compound	space group	system	method	remark	result	experiment
ordered In0.5Ga0.5O	P63/mmc, #194	-	PBE	-	V/N 13.3 Å³/atom	-
PdNi	P-6m2	-	AM05	-	electronic density of states near the Fermi level (within about 0.2 eV) 1.940 states/eV per atom; average Fermi velocity 2.058 10⁵ m/s; DOS spin polarization near EF -81.61 %; highest spin moment of any atom 0.815 μB	-
AlB3N4	Pmm2	-	PBE+D3	-	computed direct gap Eg,dir 2.830 eV	-
TiS	P63/mmc	-	LDA	-	electronic density of states near the Fermi level (within about 0.4 eV) 0.569 states/eV per atom	-
MnMg2Se3	C2/m, #12	(100) in-plane biaxial strain of +2%	PBEsol	-	largest Mn–ligand distance in the first coordination shell 2.755 Å; (100) out-of-plane strain -1.269 %	-
hexagonal caesium magnesium chloride	-	(0001) in-plane biaxial strain of +1%	r2SCAN	-	hole effective mass mh* harmonically averaged over directions 2.448 m_e	-
chalcopyrite ZnSnAs2	I-42d	-	PBEsol	-	G_VRH 31.97 GPa; Hill-averaged Young's modulus 81.64 GPa; elastic tensor component C11 88.43 GPa; elastic tensor component C12 47.27 GPa; elastic tensor component C13 46.69 GPa; elastic tensor component C33 90.79 GPa	Young's modulus 98 GPa
SnPbSeTe	P4/mmm, #123	+3.6% [110]/[001] shear strain	PBEsol	-	average nearest-neighbor distance 3.100 Å; shortest Sn–neighbor distance in the first coordination shell 3.100 Å; largest Sn–ligand distance in the first coordination shell 3.116 Å	-
wurtzite SiGe	P63mc	+2.4% biaxial strain in the (11-20) plane	PBEsol	-	(11-20) out-of-plane strain -0.958 %	-
NbV2TiO8	Pm, #6	(010) in-plane biaxial strain of +1%	PET-OMat-S (machine-learned potential)	-	V/N 18.2 Å³/atom	-
GeSi3O8	P3m1	-	MACE-MPA-0+D3(BJ) (machine-learned potential)	-	E_f -2.63 eV atom⁻¹	-
Al2BiLaO6	Fm-3m, #225	in the LaYAl2O6 lattice	SevenNet-l3i5 (machine-learned potential)	-	G_VRH 112.4 GPa; Hill-averaged Young's modulus 286.5 GPa; elastic tensor component C11 319.4 GPa; elastic tensor component C12 157.5 GPa; elastic tensor component C44 140.1 GPa; isotropic Poisson ratio (VRH) 0.274	-
HfTeO4	Cmmm, #65	-	GW (G0W0 from PBE)	-	computed band gap 1.99 eV	-
Sn3PbBa2O9	P4/mmm, #123	-	r2SCAN	-	electron effective mass m* 0.24 m_e	-
L12 MnNi3	Pm-3m	-	PBEsol	-	magnetization M 1.13 Bohr magnetons per atom	saturation moment per atom 1.1 μB (Cu3Au type, 0 K, ordered state)
HgI (dimercury diiodide)	Fm-3m, #225	-	r²SCAN+D3(BJ)	-	calculated density 8.198 g/cm^3; average nearest-neighbor distance 3.213 Å; cell parameter a 6.426 Å; min. NN distance for Hg 3.213 Å	HgI (tetragonal, I4/mmm): density 7.7 g/cm³
Nb3Hf3CN5	P4mm, #99	-	rev-vdW-DF2	-	V/N 11.3 Å³/atom	-
ordered Ta0.5Nb0.5N	P3m1, #156	-	PBE	doubtful: it includes the strain energy of another functional's geometry	E_f -0.75 eV atom⁻¹	-
Al2CuPt	P4mm, #99	-	EAM (force field)	doubtful: it relaxed to a cell whose proportions differ from the given one's by over 8%	V/N 14.5 Å³/atom	-
indium monoantimonide-I	-	-	revTPSS	-	V/N 35.1 Å³/atom	volume 34.12 Å³/atom (diffraction)
Mo (molybdenum)	Im-3m, #229	-	revPBE	-	electronic density of states near the Fermi level (within about 0.2 eV) 0.635 states/eV per atom; average Fermi velocity 7.678 10⁵ m/s; G_VRH 118.6 GPa; Hill-averaged Young's modulus 309.2 GPa; elastic tensor component C11 462.2 GPa; elastic tensor component C12 163.1 GPa	shear modulus 123 GPa (bcc), Young's modulus 324 GPa (bcc, 298 K), C11 460 GPa (single crystal, 293 K, ultrasonic), C12 172.4 GPa (bcc, single crystal, 298 K)
cubic gallium monoarsenide	-	+4.5% [110]/[001] shear strain	LDA	doubtful: the gap is so narrow that the bands may be inverted	electron effective mass m* 0.02 m_e	unstrained GaAs (zinc blende, F-43m): electron mass 0.067 m_e (0 K)
NbSSe	-	ultrathin sheet	PBEsol	-	cell parameter a 3.359 Å; average nearest-neighbor distance 2.498 Å; distance between the outermost atomic planes 3.221 Å; shortest S–neighbor distance in the first coordination shell 2.450 Å; largest S–ligand distance in the first coordination shell 2.450 Å	-
Ni2Cs2Cl3I3	Cm, #8	FM	r2SCAN	-	highest spin moment of any atom 1.504 μB	-